Simulation summary

CdZnTe2 (P-4m2) by r2SCAN+rVV10 → volume per atom 31 Å^3/atom
Ag4Zn (I4/m) by r2SCAN → E_f 0.0 eV atom⁻¹
InAl4P5 (I-4) by r2SCAN+rVV10 → volume per atom 21 Å^3/atom
magnesium bismuthide (Mg3Bi2) (Ia-3) by r2SCAN → modulus of elasticity in shear 18 GPa, Young modulus 47 GPa; vs observed: Mg3Bi2 (P-3m1): shear modulus 13.4 GPa (resonant ultrasound spectroscopy), Young's modulus 36 GPa (by resonant ultrasound spectroscopy)
Zn7Al2(Br2)2(OH)14Cl2F4 (P-1) by HSE06 → calculated bandgap 3.0 eV
AgBi2InS5 (C2/m) by r2SCAN → ε∞ 10.75, frequency of the lowest-lying optical mode 21 cm⁻¹, highest optical phonon frequency for q → 0 including the nonanalytic term 327 cm⁻¹, greatest of the three principal refractive indices 3.47, average Born effective charge of In 4.40 e
germanium ditelluride (GeTe2) (P-3m1) by r2SCAN+D4 → calculated density 6.67 g/cc, energy relative to the most stable decomposition products 107 meV/atom, density of states at the Fermi level 0.50 per eV per atom
Zr8N9 (P-31m), spin-orbit: if heavy by anisotropic Eliashberg theory in r2SCAN → anisotropic Eliashberg Tc (r2SCAN, with any spin-orbit correction) 6.6 K
Ni3Ge2 (Pnma) by a learned potential, harmonic, on a structure that the potential relaxed and DFT didn't → frequency of the softest zone-centre optic mode with a machine-learning interatomic potential (negative when imaginary) 69 cm⁻¹, ω_max(Γ) (MLIP, no LO-TO splitting) 350 cm⁻¹, MLIP-predicted frequency of the softest cell-doubling mode (negative for an unstable mode) 48 cm⁻¹, most negative phonon frequency (MLIP, 0 if no imaginary modes) 0 cm⁻¹, highest phonon wavenumber calculated with a machine-learning force field 350 cm⁻¹, average vibrational frequency calculated with a machine-learned force field 185 cm⁻¹
indium monoxide (InO) (R-3m) by PBEsol → compression modulus 113 GPa
CuPd4O5 (Ama2) by r2SCAN+U → magnetization M 0.0 Bohr magnetons per atom
Sm6Bi2O7 (P-4m2) by r2SCAN, for the best-conducting or the mean polarisation → first plasmon energy Ep (best-conducting or mean polarisation) 2.02 eV
ZrIn2 (I41/amd) by linear response in r2SCAN → dimensionless e-ph coupling constant 0.23
Ba2HfSi2O8 (P4bm) by r2SCAN → volume per atom 15 Å^3/atom
SrZnSiS4 (P31) by r2SCAN, of the electrons alone, at long wavelengths → birefringence δ 0.011, refractive index 2.185
CuBe3GaO5 (R3m) by r2SCAN → energy relative to the most stable decomposition products 41 meV/atom, cohesive energy per atom 5.56 eV atom⁻¹